Computed values

SevenNet-l3i5+D3(BJ) (machine-learned potential) gives rhombohedral Al1 Ga1 O3 (R3c, No. 161) a volume per atom of 9.2 Å³/atom.
WC gives orthorhombic Hf1 O4 W1 (Pmmm, No. 47) a volume per atom of 11.8 Å³/atom.
PET-OMat-S (machine-learned potential) gives rhombohedral Co1 Mn1 Sb2 V2 (R3m, No. 160) a volume per atom of 16.5 Å³/atom.
PET-OMat-S (machine-learned potential) gives trigonal Co1 Mn1 S2 (P-3m1, No. 164) a volume per atom of 14.0 Å³/atom.
GGA-PBEsol predicts that orthorhombic Ge1 Si14 Sn1 (Amm2, No. 38) has a volume per atom of 21.0 Å³/atom.
LAK predicts that cubic Cs3Sb has a volume per atom of 50.5 Å³/atom.
MACE-MPA-0 (machine-learned potential) gives B20 RuSi a volume per atom of 13.2 Å³/atom.
r²SCAN predicts that tetragonal Ag1 Al2 Co1 (P4/mmm, No. 123) has a volume per atom of 13.8 Å³/atom.
PET-OMAD-S (machine-learned potential) predicts that GeSb (P63/mmc) has a volume per atom of 23.8 Å³/atom.
LDA gives cubic Cd3 Te4 Zn1 (P-43m, No. 215) a volume per atom of 31.5 Å³/atom.
GGA-PBEsol predicts that wurtzite GaN (P63mc) has a volume per atom of 11.4 Å³/atom. When it is measured, the volume is 11.52 Å³/atom (diffraction).
MACE-MPA-0 (machine-learned potential) predicts that orthorhombic Al3 Co6 Ta1 Ti2 (Pmm2, No. 25) has a volume per atom of 12.8 Å³/atom.
rigid-ion Morse (force field) predicts that orthorhombic Ge1 O4 Si1 (Cmmm, No. 65) has a volume per atom of 8.9 Å³/atom.
GGA-PBEsol predicts that hexagonal Mo1 N2 W1 (P-6m2, No. 187) has a volume per atom of 10.0 Å³/atom.
SevenNet-0 (machine-learned potential) predicts that monoclinic Ge1 O8 Si3 (C2, No. 5) has a volume per atom of 15.4 Å³/atom.
GGA-PBE predicts that monoclinic Hf1 N2 Zr1 (C2/m, No. 12) has a volume per atom of 12.0 Å³/atom.
PET-OMat-S (machine-learned potential) gives ZnO (F-43m) a volume per atom of 12.4 Å³/atom. When ZnO (P63mc) is measured, the volume is 11.90 Å³/atom (293 K, diffraction).
CHGNet 0.3.0 (machine-learned potential) gives cubic Mg4 S1 Se3 (Pm-3m, No. 221) a volume per atom of 20.0 Å³/atom.
SevenNet-0 (machine-learned potential) predicts that γ′-Pt3Al has a volume per atom of 15.1 Å³/atom.
SevenNet-0+D3(BJ) (machine-learned potential) gives 1T-SnSe2 a volume per atom of 24.9 Å³/atom. When it is measured, the volume is 25.73 Å³/atom (diffraction).
PET-OMat-S (machine-learned potential) predicts that monoclinic Al5 Ga1 P1 Sb5 (Pm, No. 6) has a volume per atom of 28.4 Å³/atom.
MACE-MPA-0 (machine-learned potential) predicts that triclinic Ge3 N4 O2 Si1 (P1, No. 1) has a volume per atom of 13.7 Å³/atom.
GGA-PBEsol gives trigonal Au3 Ba1 Ga2 (P-3m1, No. 164) a volume per atom of 22.0 Å³/atom.
LDA gives BN (Fmm2) a volume per atom of 8.6 Å³/atom. When BN (F-43m) is measured, the volume is 5.91 Å³/atom (diffraction).
SevenNet-0 (machine-learned potential) gives monoclinic O8 Si2 Sn1 Ti1 (Pm, No. 6) a volume per atom of 9.8 Å³/atom.
Stillinger-Weber (force field) predicts that orthorhombic Cd3 Se1 Te3 Zn1 (Amm2, No. 38) has a volume per atom of 30.9 Å³/atom.
GGA-PBEsol predicts that orthorhombic Hf1 O6 Sr2 Ti1 (Amm2, No. 38) has a volume per atom of 13.0 Å³/atom.
GGA-PBE predicts that D022-TiGa3 has a volume per atom of 16.0 Å³/atom. Experiment gives TiGa3 (I4/mmm) a volume of 15.75 Å³/atom (diffraction).
rev-vdW-DF2 gives orthorhombic C (Fmmm, No. 69) a volume per atom of 8.8 Å³/atom. As measured, it has a volume of 8.74 Å³/atom (diffraction).
GGA-PBEsol gives tetragonal Ag1 Cu1 In2 Se4 (I-4, No. 82) a volume per atom of 25.7 Å³/atom.
GGA-PBEsol gives monoclinic Al1 As3 Ga2 In3 P3 (Cm, No. 8) a volume per atom of 24.0 Å³/atom.
GGA-PBE predicts that hexagonal Co1 Fe1 Sn2 (P6/mmm, No. 191) has a volume per atom of 17.7 Å³/atom.